DFT results

CsCl-type LiPd was studied in DFT (PBE), where its volume per atom equals 13.5 Å³/atom. Experiment gives LiPd (Pm-3m) a volume of 13.31 Å³/atom (diffraction).
Within PET-OMat-S (machine-learned potential), WNbCo6 (space group P4/mmm) is found to have a c44 of 159.5 GPa, a VRH Poisson's ratio of 0.268, a speed of sound (longitudinal, polycrystalline) of 5.919 km/s, a speed of sound (shear waves, polycrystal) of 3.331 km/s and a Debye temperature Θ_D from the average sound velocity of 484.1 K.
NiSi (space group Pmmn) (+1.2% biaxial strain in the (010) plane) was studied in DFT-LDA, where its lowest ω_opt(Γ) (< 0 if imaginary) equals 180.2 1/cm.
Within MACE-MPA-0 (machine-learned potential), FeB-type TiSi (space group Pnma) (+2% biaxial strain in the (100) plane) is found to have a volume per atom of 15.0 Å³/atom.
Within DFT (PBE), L10 NiFe (space group P4/mmm) is found to have a lowest ω_opt(Γ) (< 0 if imaginary) of 201.1 1/cm.
Within DFT (PBEsol), Co9PtNi2 (space group P4/mmm) (+1.5% biaxial strain in the (001) plane) is found to have a lattice constant a of 3.572 Å, a cell length c of 10.28 Å, a crystallographic density D_x of 10.67 g/cm^3, an average nearest-neighbour interatomic distance of 2.451 Å, a min. Ni–1NN distance of 2.437 Å and a longest Ni bond length in the first coordination shell of 2.526 Å.
Within r2SCAN meta-GGA, Mn4N (space group Pm-3m) (remark: doubtful) is found to have a Voigt–Reuss–Hill shear modulus of 53.43 GPa, an isotropic Young's modulus in the Voigt–Reuss–Hill (VRH) scheme of 139.3 GPa, a c11 of 169.9 GPa, a c12 of 92.27 GPa, a c44 of 66.20 GPa and a VRH Poisson's ratio of 0.303.
SiSn (space group R-3m) was studied in GFN1-xTB (tight binding), where its B_0 equals 69 GPa.
Within DFT (PBE), L12 Fe3Ga is found to have a density of states within about 0.2 eV of the Fermi energy of 0.462 states/eV per atom, a Fermi velocity averaged over the Fermi surface of 2.821 10⁵ m/s, a degree of spin polarisation around E_F of -39.22 %, a Voigt–Reuss–Hill shear modulus of 59.31 GPa, an isotropic Young's modulus in the Voigt–Reuss–Hill (VRH) scheme of 159.5 GPa and a c11 of 196.9 GPa.
Within DFT (PBEsol), BaZrIn6 (space group P4/mmm) (ε_[001] = +2%, uniaxial) is found to have a theoretical band-gap energy of 0.00 eV.
Pt was studied in r2SCAN meta-GGA, where its volume per atom equals 15.4 Å³/atom. In experiments on it, the volume is 15.08 Å³/atom (diffraction).
Within PET-MAD-S 1.6 (machine-learned potential), CdHgZn2S4 (space group Cm) is found to have a formation energy from the elements of -0.74 eV per atom.
Y2Ru2GeSi (space group Pmn2_1) (+1.5% axial strain along [100] at fixed cross-section) was studied in DFT (PBE), where its density of states within about 0.4 eV of the Fermi energy equals 0.674 states/eV per atom, its strain energy equals 2.239 meV atom⁻¹ and its uniaxial normal stress (compression negative) equals 2.683 GPa.
Within DFT (PBEsol), Cs4BiTaBr12 (space group P-3m1) is found to have a formation energy from the elements of -1.45 eV per atom.
Within DFT (PBEsol), Cd2SSe (space group Pmc21) is found to have a volume per atom of 26.5 Å³/atom.
Within DFT (PBE), ordered Ge0.5Si0.5O2 (space group P2_1) is found to have a volume per atom of 15.4 Å³/atom.